{"formula": "TiO2", "sg": "Pna21", "case": "-2% uniaxial strain along [010]", "xc": "DFT (r2SCAN)", "average volume per atom [Å3/atom]": 24.1, "expt.": "unstrained TiO2 (P42/mnm): volume = 10.39 Å³/atom (diffraction)"}
{"formula": "PbCdSnS3 (lead cadmium tin sulfide)", "sg": "P3m1", "xc": "MS2", "average volume per atom [Å3/atom]": 23.5}
{"formula": "Mo3B4", "sg": "Immm", "xc": "PET-OMat-S (machine-learned potential)", "average volume per atom [Å3/atom]": 9.7}
{"formula": "Nb-Cr compound Nb4Cr", "sg": "R-3m", "xc": "r²SCAN+rVV10", "average volume per atom [Å3/atom]": 16.6}
{"formula": "ZrFeNiSi2 (zirconium iron nickel silicide)", "sg": "I-4m2", "xc": "optPBE-vdW", "average volume per atom [Å3/atom]": 13.9}
{"formula": "Mg2Pb3S5 (magnesium lead sulfide)", "sg": "R-3m", "case": "-2% [1-100] uniaxial strain", "xc": "DFT (r2SCAN)", "average volume per atom [Å3/atom]": 22.8}
{"formula": "GaAl3P3Sb", "sg": "Cm", "case": "P = 4 GPa", "xc": "DFT (r2SCAN)", "average volume per atom [Å3/atom]": 21.5}
{"formula": "Sr-Al-Ga compound SrAlGa4", "sg": "P6/mmm", "xc": "DFT (PBEsol)", "average volume per atom [Å3/atom]": 20.0}
{"formula": "VMo2", "sg": "I4/mmm", "xc": "DFT (LDA)", "average volume per atom [Å3/atom]": 14.1}
{"formula": "Sr-Rh-Ga compound SrRhGa", "sg": "P4/nmm", "xc": "MACE-MPA-0 (machine-learned potential)", "average volume per atom [Å3/atom]": 24.7}
{"formula": "KS8 (potassium sulfide)", "sg": "I-4m2", "xc": "DFT (PBEsol)", "average volume per atom [Å3/atom]": 28.6}
{"formula": "Li2Sc2STe3", "sg": "C2", "xc": "DFT (r2SCAN)", "average volume per atom [Å3/atom]": 30.8}